At the DFT-PBEsol level, Cd5S4Se2Zn (space group P3m1) shows a lowest Γ-point phonon frequency excluding acoustic modes (imaginary reported as negative) of 23.74 cm-1.
According to DFT-HSE06, AgCd4LaMg (space group P4/mmm) (remark: without LO-TO splitting) has an ω_max(Γ) of 189 cm-1.
At the DFT-PBEsol level, ε1-copper germanide (under biaxial strain of -1.5% in the (001) plane) shows an average DOS within approximately ±0.2 eV of the Fermi level of 0.281 states/eV per atom, a strain energy per atom of 3.456 meV per atom and a direction-averaged in-plane stress σ_ip (positive for tension) of -3.015 GPa.
According to DFT-PBEsol, MgCd5Se2Te4 (space group P3m1) has an average volume per atom of 31.9 Å³ per atom.
According to MVS, RuO2 (space group P42/mnm) has an average DOS within approximately ±0.2 eV of the Fermi level of 0.552 states/eV per atom.
According to DFT-r2SCAN, MgSbSr (space group I4/mmm) (using the CaMgSb cell parameters) has an average DOS within approximately ±0.2 eV of the Fermi level of 0.222 states/eV per atom.
At the DFT-r2SCAN level, AlGaNa2Se4 (space group I-42m) (remark: without LO-TO splitting) shows an ω_max(Γ) of 375 cm-1.
According to rev-vdW-DF2, 3R-tantalum diselenide has an average volume per atom of 22.0 Å³ per atom. Experiment gives TaSe2 (P63/mmc) a volume of 21.67 Å³/atom (diffraction).
According to AK13, F3Li2NaO3W (space group R3) has an average ε_∞ of 2.436, a static refractive index n(0) averaged over directions of 1.561 and a signed birefringence (n_ε − n_ω) of -0.105.
According to r2SCAN+rVV10, Ca2Ag (space group I4/mcm) has an average DOS within approximately ±0.4 eV of the Fermi level of 0.728 states/eV per atom.
According to DFT-PBEsol, BeCaSi (space group F-43m) (remark: doubtful: the cell is unstable against strain in DFT) has an elastic constant C11 of 116.7 GPa, an elastic constant C12 of 25.84 GPa and an elastic constant C44 of -5.57 GPa.
According to MACE-MPA-0 (machine-learned potential), AlAsGa3Sb3 (space group Cm) has a lowest Γ-point phonon frequency excluding acoustic modes (imaginary reported as negative) of 49.87 cm-1.